Computed values

Compound & Space group & Case & Theory & Remark & Result & measured \\
\hline
CuMnSc$_{2}$Si$_{4}$ & Amm2 & (001) in-plane biaxial strain of +2.4% & PBEsol & - & electronic DOS in a window of about ±0.2 eV centered on the Fermi energy 0.471 states/eV per atom; strain-induced change in total energy 15.80 meV per atom; direction-averaged in-plane stress σ$_{ip}$ (positive for tension) 7.320 GPa & - \\
Sc2FeIn4Sn2 & I4/mmm & - & PBEsol & - & bulk modulus B 77 GPa & - \\
Cu$_{3}$Pt$_{2}$Ir$_{2}$ & C2/m & - & PBEsol & - & Debye temperature Θ$_{D}$ from the average sound velocity 323.9 K & - \\
A15 trivanadium silicide & - & +0.75% strain applied along the [111] axis & vdW-DF2 & - & volume per atom 13.6 Å³ per atom & unstrained V3Si (Pm-3n): volume = 13.15 Å³/atom (diffraction) \\
AlZnAgPd & P$\bar{4}$3m & - & HSEsol & - & electronic DOS in a window of about ±0.4 eV centered on the Fermi energy 0.243 states/eV per atom & - \\
AlRu$_{4}$Hf$_{3}$ & R$\bar{3}$m & - & PET-OMat-S (machine-learned potential) & - & wavenumber of the lowest-lying optical phonon at the Brillouin zone centre (negative if imaginary) 103.9 cm-1 & - \\
C$_{30}$H$_{18}$ & C2/c & - & HSE06+D3 & - & volume per atom 10.3 Å³ per atom & volume = 10.65 Å³/atom (296 K, diffraction) \\
MnPt6Zn & P4/mmm & - & LDA & - & electronic DOS in a window of about ±0.2 eV centered on the Fermi energy 0.824 states/eV per atom; spin polarization near the Fermi level 18.79 %; max. atomic spin moment m$_{s}$ 3.501 Bohr magnetons & - \\
Ni2Al3 & P63/mmc & at 6 GPa & LAK & - & electronic DOS in a window of about ±0.2 eV centered on the Fermi energy 0.421 states/eV per atom & - \\
PdCo$_{3}$ & P$\bar{6}$m2 & using the Co$_{3}$Ni cell parameters & WC & - & electronic DOS in a window of about ±0.2 eV centered on the Fermi energy 0.869 states/eV per atom; mean Fermi speed 3.352 10⁵ m/s; spin polarization near the Fermi level -59.07 %; max. atomic spin moment m$_{s}$ 1.627 Bohr magnetons & - \\
GaFeRuCr & F$\bar{4}$3m & - & PET-OMat-S (machine-learned potential) & - & Voigt–Reuss–Hill shear modulus 82.82 GPa; polycrystalline Young's modulus (Hill) 217.3 GPa; C$_{11}$ 276.3 GPa; C$_{12}$ 151.0 GPa; C$_{44}$ 99.84 GPa; VRH Poisson's ratio 0.312 & - \\
NbWMn2 & P4/mmm & P4/mmm order with 67% unlike pairs & r2SCAN & - & ΔH$_{f}$ 0.15 eV per atom & - \\
TaZr$_{5}$Ge$_{4}$ & P4/m & (001) in-plane biaxial strain of +1% & PET-OMAD-S (machine-learned potential) & - & volume per atom 18.6 Å³ per atom & - \\
CaPtO3 & P63mc & - & PBEsol & doubtful: the cell is unstable against strain in DFT & C$_{11}$ 75.52 GPa; C$_{12}$ 15.47 GPa; C$_{13}$ 11.87 GPa; C$_{33}$ 272.8 GPa; C$_{44}$ -35.47 GPa & - \\
A15 PdV$_{3}$ & Pm$\bar{3}$n & uniaxial [111] strain of +1.5%, laterally clamped & r2SCAN & - & electronic DOS in a window of about ±0.2 eV centered on the Fermi energy 1.509 states/eV per atom; strain-induced change in total energy 2.862 meV per atom; applied uniaxial stress (σ > 0 for tension) 4.392 GPa & - \\
LiB (lithium monoboride) & P6$_{3}$/mmc & - & MACE-MPA-0 (machine-learned potential) & - & ΔH$_{f}$ -0.17 eV per atom & - \\
ordered WSSe$_{0.5}$Te$_{0.5}$ & - & nanosheet & r2SCAN+rVV10 & doubtful: it includes the strain energy of another functional's geometry & ΔH$_{f}$ -0.57 eV per atom & - \\
ZrNbN$_{2}$ & P$\bar{6}$m2 & - & PBEsol+DMFT & - & largest lasting magnetic moment of any d shell in the paramagnetic regime 0.048 Bohr magnetons; largest instantaneous d-shell magnetic moment 1.575 Bohr magnetons; effective mass enhancement 1.022 & - \\
MnScSi & Pnma & - & r2SCAN & - & net spin moment 0.00 μ_B/atom & - \\
NiNb$_{2}$O$_{6}$ (nickel niobate) & P4$_{2}$/mnm & - & N12 & - & net spin moment 0.22 μ_B/atom & - \\
SrAgAs & I41md & - & r2SCAN & doubtful: the gap is so narrow that the bands may be crossed or inverted & calculated E$_{g}$^dir 0.243 eV & - \\
GaTi$_{4}$C$_{2}$O & P$\bar{6}$m2 & - & HISS & - & electronic DOS in a window of about ±0.2 eV centered on the Fermi energy 0.263 states/eV per atom & - \\
Ni$_{3}$Pd$_{2}$Co$_{3}$ & P3m1 & - & TM & - & net spin moment 1.00 μ_B/atom & - \\
Ag2Si3 & P63/mmc & - & PBEsol & - & electronic DOS in a window of about ±0.2 eV centered on the Fermi energy 0.362 states/eV per atom & - \\
Pt$_{4}$MnNb$_{5}$ & P4/mmm & - & HSE06 & doubtful & electronic DOS in a window of about ±0.2 eV centered on the Fermi energy 0.510 states/eV per atom & - \\
SnTe$_{2}$ (tin ditelluride) & P2$_{1}$/c & - & rev-vdW-DF2 & - & ΔH$_{f}$ -0.07 eV per atom & - \\
Sn$_{4}$Pd$_{2}$Ni & Cm & (010) in-plane biaxial strain of -4.5% & r2SCAN & - & d$_{max}$ from Ni to its first coordination shell 2.797 angstrom; lattice strain perpendicular to the (010) planes 5.199 % & - \\
ordered Cs$_{0.5}$K$_{0.5}$TlSe$_{2}$ & I422 & I422 chemical order, 33% hetero-pairs & r2SCAN & - & ΔH$_{f}$ -0.80 eV per atom & - \\
PdCo6 & C2/m & - & PET-OMat-S (machine-learned potential) & - & wavenumber of the lowest-lying optical phonon at the Brillouin zone centre (negative if imaginary) 108.7 cm-1 & - \\
HgPb$_{2}$SeTe$_{2}$ & I4/mmm & - & LDA & - & electronic DOS in a window of about ±0.2 eV centered on the Fermi energy 0.226 states/eV per atom & - \\
HgMg$_{5}$SSe$_{5}$ & R3 & - & M05-2X & - & calculated E$_{g}$^dir 5.130 eV & - \\
Y2ScInSb4 & I-4m2 & - & r2SCAN & - & ρ 5.899 g/cm³; average nearest-neighbor distance 3.045 angstrom; length of lattice vector a 6.114 angstrom; unit-cell parameter c 12.42 angstrom; average distance from the Sb site to its 6 nearest neighbors 3.073 angstrom & - \\